Calculations on Sn3CGe2 (space group I-4m2) (+3% uniaxial strain along [110]) with PET-OMAD-S (machine-learned potential) yield a volume of 24.0 Å³ per atom.
With PBE+D3(BJ), we obtain for CsAuF2 (space group No. 166) a volume of 20.3 Å³ per atom.
Calculations on hcp Au with r²SCAN yield a volume of 17.6 Å³ per atom. When it is measured, the volume is 17.77 Å³/atom (diffraction).
With PBEsol, we obtain for ZrTaCSi (space group No. 160) a volume of 14.7 Å³ per atom.